First-principles data

* Rh2Sr2Si (space group C2/c, no. 15): r²SCAN B0 60 GPa
* ScCoGa4 (space group Cmcm): r²SCAN total magnetic moment per atom 0.00 μB per atom
* (001) TaZr3Si2 surface (space group Fmm2, no. 42): r²SCAN surface energy σ 2.47 J m-2
* AlHf2B6 (space group P6/mmm, no. 191): r²SCAN volume 9.4 Å^3/atom
* zinc-blende GaBi (space group F-43m): r2SCAN+D4 volumetric mass density 7.32 g/cm³, energy above the convex hull of competing phases -3 meV atom⁻¹, density of states at the Fermi energy 0.05 per eV per atom
* MgCN2 (space group R-3m, no. 166): r2SCAN+rVV10 B0 109 GPa
* LiRb2AsO4 (space group Cmc2_1, no. 36): r²SCAN modulus of rigidity 14 GPa, Young's modulus of elasticity 37 GPa
* (0001) Fe2Si surface (space group P-3m1, no. 164): r²SCAN surface energy σ 1.76 J m-2
* L12 PdCu3 (space group Pm-3m): r²SCAN volumetric mass density 9.96 g/cm³, energy above the convex hull of competing phases -11 meV atom⁻¹, cohesive energy Ec 4.04 eV/atom, density of states at the Fermi energy 0.37 per eV per atom
* TiLiO2 (space group I4_1/amd, no. 141): r²SCAN B0 174 GPa
* W5Li7O16 (space group P1, no. 1): r2SCAN+U+rVV10 total magnetic moment per atom 0.00 μB per atom
* CsCl-type NiMn: r²SCAN modulus of rigidity 70 GPa, Young's modulus of elasticity 181 GPa
* Bi2Ca3Te6 (space group R-3m, no. 166): r2SCAN+U B0 25 GPa
* Hf2NbFe8Al (space group P3m1): r²SCAN formation energy from the elements -0.17 eV/atom
* (011) ordered SnSe0.5S0.5 surface (space group Pmc2_1, no. 26): r2SCAN+rVV10 surface energy σ 0.38 J m-2
* Ca4N2ClF (space group R-3m, no. 166): r²SCAN volumetric mass density 2.95 g/cm³, energy above the convex hull of competing phases 6 meV atom⁻¹, cohesive energy Ec 4.55 eV/atom
* (010) In4Nd3Li2 surface (space group Amm2, no. 38): r²SCAN surface energy σ 0.95 J m-2
* lizardite (Mg3Si2O9H4) (space group P31m, no. 157): r2SCAN+rVV10 volume 9.8 Å^3/atom [experiment: volume = 9.89 Å³/atom (diffraction)]
* Mn4Al5 (space group C2/m): r²SCAN site magnetic moment (max.) 3.16 Bohr magnetons, magnetization 0.00 T, absolute value of the spin polarization at EF 0.00 %, energy advantage of parallel spin alignment over the best alternative arrangement -59 meV per magnetic atom
* SnMgAg2S4 (space group P-42m, no. 111): the RPA on formation and cohesion (on r2SCAN's orbitals) E_coh (RPA) 3.30 eV/atom
* MoCa3O6 (space group R-3, no. 148): r²SCAN volumetric mass density 3.76 g/cm³, energy above the convex hull of competing phases -4 meV atom⁻¹, cohesive energy Ec 5.83 eV/atom
* AuLaSb2 (space group P4/nmm, no. 129): rev-vdW-DF2 volume 26.1 Å^3/atom [experiment: volume = 25.66 Å³/atom (diffraction)]
* Li2HfWO6 (space group R3): HSE06 calculated direct band gap 4.75 eV
* ordered Ga0.75Al0.25N (space group Pm, no. 6): derived from r2SCAN and from the RPA on formation and cohesion (on r2SCAN's orbitals) shift in formation energy E_f on going from DFT to RPA 0.01 eV/atom
* MoTi4C5 (space group R-3m, no. 166): r2SCAN+DMFT at 600 K with a fixed double counting, paramagnetic Eg (DMFT, paramagnetic) 0.0 eV, DMFT mass renormalization 1.07, DMFT Sommerfeld coefficient Cel/T per formula unit 4.8 mJ/(mol K²), largest DMFT instantaneous on-site magnetic moment (z component) 1.71 Bohr magnetons, largest persistent on-site moment along one axis in the paramagnetic DMFT solution 0.02 Bohr magnetons
* Ca7Ge3N2 (space group I4/mmm, no. 139): r²SCAN B0 51 GPa
* Mn2LiN3 (space group Cmc2_1, no. 36): r2SCAN+DMFT at 600 K share of a single magnetic ion species in the poorer gap edge's states by dynamical mean field theory (DMFT) 0.00 %
* Sc2CSb (space group P6_3/mmc, no. 194): r2SCAN+rVV10 total magnetic moment per atom 0.00 μB per atom
* (016) CuSb2F12 surface (space group P-1, no. 2): r2SCAN+rVV10 surface energy σ 0.22 J m-2
* (210) InCs4I5 surface (space group I4, no. 79): r2SCAN+rVV10 surface energy σ 0.19 J m-2
* RhLaO3 (space group Pnma, no. 62): r²SCAN formation energy from the elements -2.40 eV/atom
* Ga3CoYGe (space group I4mm, no. 107): r²SCAN volume 17.2 Å^3/atom